In8TeSeS6 [Cm], substitutional tin on the indium site (site 2 of 6), x_Sn = 12.5%
functional: LAK
calculated largest gap near E_F: 0.366 eV
calculated electronic gap between occupied and empty levels: 0.000 eV

InCu7O4 [P2/m]
functional: DFT (PBE)
calculated largest gap near E_F: 0.243 eV
calculated electronic gap between occupied and empty levels: 0.243 eV

ZnGa2O4 [I41/amd]
functional: HSE03
calculated largest gap near E_F: 4.073 eV
calculated electronic gap between occupied and empty levels: 4.073 eV

ordered ZnS0.5Se0.5 [R3m]
functional: mBJ
calculated largest gap near E_F: 3.048 eV
calculated electronic gap between occupied and empty levels: 3.048 eV

Cd4SnSiO8 [F-43m]
functional: optB88-vdW
remark: doubtful: the k-points may have missed a band edge, or a crossing of bands
calculated largest gap near E_F: 0.614 eV

HfTiZr2O8 [Fmm2]
functional: HSEsol
calculated largest gap near E_F: 5.114 eV
calculated electronic gap between occupied and empty levels: 5.114 eV

ordered In0.5Al0.5N [P3m1]
functional: r2SCAN meta-GGA
calculated largest gap near E_F: 1.270 eV
calculated electronic gap between occupied and empty levels: 1.270 eV
expt.: In0.5Al0.5N (alloy, wurtzite, P63mc): optical gap = 2.56 eV (film, sputtered on sapphire, degenerate n-type 10^20-10^21 cm-3, Burstein-Moss shifted)

beta-Si3N4 [P63/m], neutral Si vacancy, 42-atom cell
functional: HSEsol
calculated largest gap near E_F: 3.626 eV
calculated electronic gap between occupied and empty levels: 0.707 eV
cell spin magnetic moment: 4 Bohr magnetons
largest on-site spin moment: 0.684 Bohr magnetons
expt.: undoped Si3N4 (amorphous): band gap = 5.0 eV (approximate value)

NaGe3P3 [Pmc21], neutral germanium-site vacancy (next to 1 Ge and 3 P), calculated in a cell of 28 atoms
functional: r2SCAN meta-GGA
remark: doubtful: the cell, or its vacuum, may be too small for this result
calculated largest gap near E_F: 1.034 eV
calculated electronic gap between occupied and empty levels: 1.034 eV
expt.: undoped NaGe3P3 (Pmc21): band gap = 2.06 eV (powder, diffuse reflectance)

Cs4AgAu3O4 [Fmm2]
functional: DFT (PBEsol)
calculated largest gap near E_F: 1.254 eV
calculated electronic gap between occupied and empty levels: 1.254 eV

Cd2V2O7 [C2/m], F substituting for O (site 1 of 3), 1 in 21
functional: DFT (PBE)
calculated largest gap near E_F: 2.397 eV
calculated electronic gap between occupied and empty levels: 0.000 eV

double perovskite Sr2CaTeO6, substitutional nitrogen on the oxygen site (site 3 of 3), x_N = 8.33%
functional: HSE06@PBE
remark: doubtful
calculated largest gap near E_F: 1.877 eV
expt.: undoped Sr2CaTeO6 (monoclinic double perovskite, P21/c): band gap = 3.75 eV (ceramic, UV-vis diffuse reflectance)

GeSi5C6 [P3m1], neutral silicon-site vacancy (site 3 of 5), calculated in a cell of 48 atoms
functional: r2SCAN meta-GGA
calculated largest gap near E_F: 0.716 eV
calculated electronic gap between occupied and empty levels: 0.498 eV

Al6PAs5 [Cm]
functional: DFT-LDA
calculated largest gap near E_F: 1.277 eV
calculated electronic gap between occupied and empty levels: 1.277 eV

Bi2O2Se [I4/mmm], neutral Se interstitial, 25-atom cell
functional: HSE06@PBE
calculated largest gap near E_F: 1.204 eV
calculated electronic gap between occupied and empty levels: 1.204 eV

ordered Ge0.25Si0.75O2 [C2/m], substitutional nitrogen on the oxygen site (site 1 of 3), x_N = 12.5%
functional: DFT (PBEsol)
calculated largest gap near E_F: 2.735 eV
calculated electronic gap between occupied and empty levels: 0.182 eV